First-principles data

When Y3TcRuSi3 in Cmc21 is calculated with r2SCAN, from the Fermi surface, the average Drude plasma frequency is 2.36 eV.
When Ti2AuC MAX phase is calculated with r2SCAN meta-GGA, the net spin moment is 0.00 μ_B/atom.
We ran HSE06 hybrid DFT on Ba4Bi2O in I4/mmm and found that its calculated minimum direct energy gap is 1.05 eV.
We ran r2SCAN meta-GGA on RbScOF2 in P4/mmm (remark: without LO-TO splitting) and found that its top zone-centre optical mode is 411 cm-1.
When CsVF6 in R-3m is calculated with r2SCAN+rVV10, the net spin moment is 0.00 μ_B/atom.
When CaBr2 in Pnma is calculated with HSE06 hybrid DFT, the calculated minimum direct energy gap is 4.98 eV.
When Hg3AsBr3 in P-3m1 is calculated with HSE06+D3, the calculated VBM–CBM gap is 1.56 eV.
We ran PBEsol, for the best-conducting or the mean polarisation on ZrReBe in Pnma (wavelength: 450, thickness: 10) and found that its lowest plasmon excitation energy (polarization-averaged or polarized along the best-conducting direction) is 20.18 eV.
When NaAlSi3O8 (P-1) is measured, the volume is 12.69 Å³/atom (13 K, diffraction). We ran HSE06 hybrid DFT on albite NaAlSi3O8 and found that its atomic volume is 13.0 A^3/atom.
Experimentally, ScP3O9 (I-43d) has a density of 2.53 g/cm³ (calculated from X-ray cell). When ScP3O9 in R3 is calculated with r2SCAN meta-GGA, the crystallographic density D_x is 2.01 g cm⁻³, the E_hull (compound itself excluded from the hull) is 8 meV per atom and the cohesive energy (E_coh) is 5.73 eV per atom.
When CoTaTe2 in P3m1 is calculated with r2SCAN+rVV10, the formation energy is -0.39 eV per atom.
We ran r2SCAN, harmonic on La3Rh4Ge16 in I4/mmm and found that its lowest Γ-point optical phonon frequency (r2SCAN, negative if imaginary) is 29 cm-1, its highest zone-centre mode frequency from r²SCAN, neglecting LO–TO splitting is 267 cm-1, its r2SCAN minimum phonon frequency ω_min over cell-doubling modes (< 0 if imaginary) is 22 cm-1, its largest imaginary phonon frequency (r2SCAN, given as negative, 0 if none) is 0 cm-1, its maximum phonon energy ħω_max (r²SCAN) is 269 cm-1 and its r²SCAN mean phonon frequency is 141 cm-1.
When Sr2ThMn2As4 in R-3m is calculated with r2SCAN meta-GGA, the crystallographic density D_x is 5.77 g cm⁻³, the E_hull (compound itself excluded from the hull) is 2 meV per atom and the cohesive energy (E_coh) is 4.29 eV per atom.
When Sc3Zr2Bi3 in P63/mcm is calculated with DFT (PBE), the calculated VBM–CBM gap is 0.00 eV.
When Li2CeBr4Cl2 in C2/m is calculated with HSE06 hybrid DFT, the calculated minimum direct energy gap is 2.64 eV.
When cubic KTaO3 is calculated with r2SCAN meta-GGA, the hole effective mass in the heaviest direction is 2.02 m0, the separation ΔE between the top valence band and the next lower band at the hole band edge is 0.00 eV, the minimum energy separation to the next conduction band for states near the CBM is 0.00 eV, the minimum VB1–VB2 splitting over states near the VBM is 0.00 eV, the splitting between the spin-up and spin-down conduction band minima is 0.00 eV and the magnitude of the exchange splitting of the valence band edge is 0.00 eV.
When TiVBe2Si2 in P-3m1 is calculated with r2SCAN meta-GGA (remark: the magnetic order is undecided), the maximum local moment m_max is 0.58 Bohr magnetons, the saturation magnetization is 0.00 T, the unsigned degree of spin polarisation at E_F is 0.0 % and the magnetic energy difference ΔE = E_other − E_FM (lowest-energy other order) is -4 meV per magnetic atom.
When Tl4WO5 in P-1 is calculated with r2SCAN, on the structure from HSE06, of the electrons alone, at long wavelengths, the r2SCAN refractive index is 2.536 and the optical birefringence from the r2SCAN functional is 0.403.
When Li2HgO2 in I4/mmm is calculated with r2SCAN meta-GGA, the formation energy is -1.48 eV per atom.
We ran r2SCAN meta-GGA on SrLa2Ga2O7 in I4/mmm and found that its net spin moment is 0.00 μ_B/atom.
When Sr2MgSi in P4/nmm is calculated with r2SCAN meta-GGA, the net spin moment is 0.00 μ_B/atom.
In the lab, Li2Se (Fm-3m) shows a density of 2.91 g/cm³. When antifluorite Li2Se in Fm-3m is calculated with vdW-DF3-opt2, the crystallographic density D_x is 2.91 g cm⁻³.
When LaYTc4Si4 in P4/mmm is calculated with r2SCAN meta-GGA, the atomic volume is 17.8 A^3/atom.
When ordered Mg1.5Hg0.5Rh in P4/mmm is calculated with r2SCAN meta-GGA, the electrical resistivity due to phonon scattering at room temperature in the direction of highest conductivity, calculated with r²SCAN is 6.90 micro-ohm cm.
As measured, B4C (icosahedral, R-3m) has a band gap of 2.0 eV. When B4C in Cm is calculated with r2SCAN meta-GGA, the calculated minimum direct energy gap is 3.48 eV.
We ran r2SCAN+rVV10 on CsBi3S5 in Pnma and found that its static k value is 34.6.
We ran r2SCAN meta-GGA on CaSnP2Se6 in R3 and found that its ε_inf is 6.82, its min ω_opt(Γ) is 33 cm-1 and its frequency of the highest optical mode at the Γ point (LO–TO splitting included) is 478 cm-1.
When CsLaS2 in R-3m is calculated with r2SCAN+rVV10, the atomic volume is 32.3 A^3/atom.
We ran vdW-DF3-opt2 on ordered TaSe0.5S2.5 in P21/m and found that its crystallographic density D_x is 6.49 g cm⁻³, its E_hull (compound itself excluded from the hull) is 18 meV per atom and its DOS at E_F is 0.10 per eV per atom.
When Rb2Zn2O3 in Pbam is calculated with r2SCAN meta-GGA, the crystallographic density D_x is 4.39 g cm⁻³, the E_hull (compound itself excluded from the hull) is 95 meV per atom and the cohesive energy (E_coh) is 3.27 eV per atom.
When SrCd(SeCN)4 in P-1 is calculated with r2SCAN meta-GGA, the crystallographic density D_x is 3.27 g cm⁻³, the E_hull (compound itself excluded from the hull) is 368 meV per atom and the cohesive energy (E_coh) is 4.56 eV per atom.
When ScSn in I41/amd is calculated with r2SCAN meta-GGA, the solar absorptance α_s (flat surface) is 51 %, the LSPR quality factor −ε′/ε″ (λ = 633 nm) is 0.00, the optical reflectivity at a wavelength of 633 nm is 49 %, the daylight transmittance at a film thickness of 10 nm is 27 %, the reflectivity difference ΔR between polarisations at λ = 633 nm is 7 points and the middle principal plasma frequency normalised by the highest is 1.